[r²SCAN] Ni5O4(AsO4)2 (P-1, no. 2): volume = 10.6 Å³ per atom
[r²SCAN] Ta4NbGeB2 (I4/mcm, no. 140): formation energy = -0.66 eV per atom
[r²SCAN] NaMgF3 (Pnma): bulk modulus = 78 GPa; vs lab value: bulk modulus 75.7 GPa (perovskite, 298 K, adiabatic, Voigt-Reuss-Hill average)
[r²SCAN+U] MnTiO3 (R3c): magnetic moment = 0.00 μB per atom
[r²SCAN] Mn12Fe17 (I-43m): shear modulus = 62 GPa, Young's modulus = 157 GPa
[r²SCAN+rVV10] (010) RbCu2I3 surface (Cmcm, no. 63): surface energy = 0.14 J/m²
[the RPA on the spins' coupling (on r²SCAN+U's orbitals)] Cu2CoSiO5 (C2/m, no. 12) (remark: too small to rank the orders): lead of parallel spins by the RPA = -3 meV per magnetic atom
[r²SCAN+rVV10] NdTe2 (P4/nmm, no. 129): volume = 30.6 Å³ per atom; vs lab value: volume 29.30 Å³/atom (diffraction)
[HSE] Cs2AsTe3 (P2_1/c, no. 14): formation energy = -0.71 eV per atom
[vdW-DF-cx] Ge3As2Se6 (R-3m, no. 166): formation energy = -0.19 eV per atom
[r²SCAN] (001) GeSi7 surface (P1, no. 1) (remark: may be polar): surface energy = 1.59 J/m²
[r²SCAN] Ir4ZnB3 (Pmmm, no. 47): formation energy = -0.30 eV per atom
[r²SCAN] ScRh3B2 (P6/mmm) (remark: the magnetic order is undecided): magnetic moment = 0.00 μB per atom
[the RPA on a reaction (on r²SCAN's orbitals)] Cu7Ga (Fm-3m): energy given off on taking up solid S by the RPA = 1.13 eV per S atom
[r²SCAN] MgSnP2 (I-42d), (001) surface: surface energy = 0.86 J/m²
[r²SCAN] RbScO2 (P6_3/mmc, no. 194): volume = 14.6 Å³ per atom; vs lab value: volume 14.63 Å³/atom (diffraction)
[derived from DFT (r²SCAN)] Lu4Hf3O12 (P-1, no. 2): band gap of the r2SCAN run from which G0W0 starts = 4.90 eV
[r²SCAN+U] Ni2O(SO4) (I4_1/amd, no. 141): magnetic moment = 0.00 μB per atom
[HSE] Bi2S6O21 (P-1, no. 2): computed band gap = 6.02 eV
[r²SCAN] Fe2Ni9Cu (P4/mmm, no. 123): computed band gap = 0.00 eV
[r²SCAN] LaMo2Si2C (P4/mmm, no. 123): shear modulus = 109 GPa, Young's modulus = 270 GPa
[the RPA on formation and cohesion (on r²SCAN's orbitals)] Ti6CN2 (P4_2/mnm, no. 136): cohesive energy by the RPA = 6.03 eV per atom
[r²SCAN] Ba2CaSeO6 (Fm-3m, no. 225): formation energy = -2.38 eV per atom
[r²SCAN] CrB-type ScSi: density = 3.35 g/cm³, energy above competing phases = -78 meV/atom, cohesive energy = 5.22 eV/atom, states at Fermi level = 0.49 per eV per atom; vs lab value: density 3.363 g/cm³ (X-ray)
[r²SCAN] (001) Rb2VO3 surface (Cmcm, no. 63) (remark: may be polar): surface energy = 1.11 J/m²
[HSE] Tl2MnSnTe4 (I-42m, no. 121): largest atomic moment = 4.54 μB, magnetisation = 0.00 T, lead of parallel spins over the best other order = -9 meV per magnetic atom
[r²SCAN] AgZn2GaS4 (I-42m), (110) surface: surface energy = 0.50 J/m²
[evGW0] C4H6O3N2 (P2_12_12_1, no. 19): computed band gap = 7.35 eV
[r²SCAN] Ag2SiSe3 (P2_1/c, no. 14): volume = 24.4 Å³ per atom
[r²SCAN] Y3Si (Pnma, no. 62): volume = 28.1 Å³ per atom
[r²SCAN] (101) Cs2Li2GeO4 surface (P-1, no. 2): surface energy = 0.31 J/m²
[r²SCAN+D4] C6O3N6 (P21), (10-2) surface: surface energy = 0.13 J/m²